{"compound": "HgCd2SeTe2", "space_group": "I-4m2", "system": "(100) surface, 6.9 Å film", "method": "PBE", "calculated Eg [eV]": 0.97}
{"compound": "SbGaSe₂S", "system": "sheet", "method": "PBE", "CBM effective mass [mₑ]": 0.35}
{"compound": "SnGeSb₂Te₅", "space_group": "Cm", "system": "(010) surface plane, 9.2 Å film", "method": "PBE", "remark": "doubtful: it includes the strain energy of another functional's geometry", "surface energy γ [J/m2]": 0.20}
{"compound": "CrVO₃", "space_group": "R3c", "method": "PBEsol", "a [angstrom]": 4.818, "unit-cell parameter c [angstrom]": 13.94}
{"compound": "NiAs-type TiS", "method": "PET-OMAD-S (machine-learned potential)", "atomic volume [Å³ per atom]": 14.3, "observed": "volume = 15.18 Å³/atom (diffraction)"}
{"compound": "Nb₂S₃Te", "space_group": "Pmn2₁", "system": "neutral H at an interstitial site (Hᵢ), 24-atom cell", "method": "r2SCAN", "density of states within about 0.4 eV of the Fermi energy [states/eV per atom]": 0.550}
{"compound": "alpha-Al2O3", "space_group": "R-3c", "method": "r2SCAN", "formation energy [eV/atom]": -3.31, "observed": "formation enthalpy = -399 kcal/mol (α, 298 K)"}
{"compound": "M'-YTaO4", "space_group": "P2/c", "system": "(010) surface, 10.8 Å film", "method": "PBEsol", "electron affinity (EA) [eV]": 3.54}
{"compound": "Al₄HfZrC₅", "space_group": "R3m", "system": "neutral Al monovacancy (VAl) (site 4 of 4), 33-atom cell, from the pure elements", "method": "SevenNet-0 (machine-learned potential)", "energy of formation [eV]": 4.79}
{"compound": "Hf₂TiCN₂", "space_group": "Imm2", "method": "r2SCAN", "density of states within about 0.2 eV of the Fermi energy [states/eV per atom]": 0.306}
{"compound": "SnGe₂SiO₈", "space_group": "C2", "system": "Ga replacing Ge (GaGe), 1 in 4", "method": "PBE", "remark": "doubtful: it includes the strain energy of another functional's geometry", "substitutional energy [eV]": 1.79}
{"compound": "MnNbAs₂", "system": "(10-10) film, about 9 Å thick, with Bi for the outermost As", "method": "PBEsol", "density of states within about 0.2 eV of the Fermi energy [states/eV per atom]": 0.776, "spin polarization near the Fermi level [%]": -38.06, "maximum spin magnetic moment on a single atom [Bohr magnetons]": 3.343}
{"compound": "α-Sn", "space_group": "Fd-3m", "method": "WC", "atomic volume [Å³ per atom]": 34.7, "observed": "volume = 34.19 Å³/atom (diffraction)"}
{"compound": "FeNi", "space_group": "R-3m", "system": "neutral Fe monovacancy (VFe), 32-atom cell", "method": "PBEsol", "density of states within about 0.4 eV of the Fermi energy [states/eV per atom]": 1.122, "spin polarization near the Fermi level [%]": -43.60, "net μ_spin per cell [Bohr magnetons]": 48.31, "maximum spin magnetic moment on a single atom [Bohr magnetons]": 2.501}
{"compound": "hexagonal Laves phase Be₂V", "method": "PBEsol", "atomic volume [Å³ per atom]": 9.5}
{"compound": "W2MoSi6", "system": "(100) film, about 12 Å thick ({112} on the underlying tetragonal axes), with As for the outermost Si", "method": "SCAN", "E_vac − EF [eV]": 4.54}
{"compound": "ilmenite ZnSnO₃", "system": "(0001) surface plane, 14.0 Å film", "method": "PBEsol", "calculated minimum direct band gap [eV]": 1.879, "observed": "bulk ZnSnO3 (R-3): optical gap = 3.7 eV (at an unstated temperature, by optical absorption)"}
{"compound": "Au₃NbSe₂S₂", "space_group": "Cmm2", "method": "PET-OMAD-S (machine-learned potential)", "Voigt–Reuss–Hill shear modulus [GPa]": 18.71, "Hill Young's modulus EH [GPa]": 48.28, "ω_max(Γ) of the simulation cell [1/cm]": 369.4}
{"compound": "rock-salt HfC", "space_group": "Fm-3m", "system": "(001) surface plane, 9.2 Å film", "method": "LDA", "surface energy γ [J/m2]": 2.14, "observed": "HfC (phase not stated): mean surface energy = 1.825 J/m² (1773 K, multiphase equilibrium)"}
{"compound": "Ta2Si", "space_group": "I4/mcm", "system": "Ge substituting for Si, 1 in 8", "method": "PBE", "remark": "doubtful: it includes the strain energy of another functional's geometry", "substitutional energy [eV]": 1.01}
{"compound": "W₃Mn", "space_group": "R-3m", "system": "(0001) surface plane, 5.3 Å film", "method": "LDA", "density of states within about 0.2 eV of the Fermi energy [states/eV per atom]": 0.853, "spin polarization near the Fermi level [%]": 7.04, "maximum spin magnetic moment on a single atom [Bohr magnetons]": 2.213}
{"compound": "HfTiSi₄", "space_group": "Amm2", "system": "Ta replacing Hf (TaHf), 1 in 9", "method": "RPBE", "remark": "doubtful: it includes the strain energy of another functional's geometry", "substitutional energy [eV]": 0.80}
{"compound": "BaSeO₄", "space_group": "Pnma", "system": "(100) surface plane, 4.6 Å film", "method": "LAK", "electron affinity (EA) [eV]": 2.70}
{"compound": "VTaNbC₃", "space_group": "P3m1", "system": "Zr replacing Nb (Zr_Nb), 1 in 4", "method": "rVV10", "remark": "doubtful: it includes the strain energy of another functional's geometry", "substitutional energy [eV]": -0.98}
{"compound": "Ta₂NbC₃", "space_group": "P-3m1", "system": "(10-10) surface plane, 5.5 Å film", "method": "PBE", "nearest-neighbor distance averaged over all atoms [angstrom]": 2.049, "slab thickness d between the centres of the outermost atoms [angstrom]": 4.319, "shortest nearest-neighbor distance [angstrom]": 2.015}
{"compound": "WMo3N4", "space_group": "P-6m2", "system": "O substituting for N (next to 3 Mo and 3 W), 1 in 16", "method": "PBE", "remark": "doubtful: it includes the strain energy of another functional's geometry", "substitutional energy [eV]": -0.01}
{"compound": "HfTiO₄", "space_group": "P2₁2₁2", "system": "(010) surface plane, 5.1 Å film", "method": "PBE+U", "E_vac − E_VBM [eV]": 6.57}
{"compound": "WZ InP", "method": "PBEsol", "formation energy [eV/atom]": -0.22, "observed": "InP (F-43m): formation enthalpy = -88.7 kJ/mol, or -0.46 eV/atom (298 K)"}
{"compound": "VCo₂NiSi₂", "space_group": "P2₁/m", "system": "(010) surface plane, 3.5 Å film", "method": "r2SCAN", "remark": "doubtful: it includes the strain energy of another functional's geometry", "surface energy γ [J/m2]": 2.29}
{"compound": "Sc₃In₂N₅", "space_group": "C2/m", "method": "PET-OMat-S (machine-learned potential)", "B0 [GPa]": 178}
{"compound": "MnCoAlSi", "space_group": "F-43m", "method": "PBEsol", "remark": "doubtful", "density of states within about 0.4 eV of the Fermi energy [states/eV per atom]": 0.688}
{"compound": "AuCuSn₂", "space_group": "Pnnm", "system": "(100) surface plane, 10.5 Å film", "method": "PBE+D3(BJ)", "E_vac − EF [eV]": 4.47}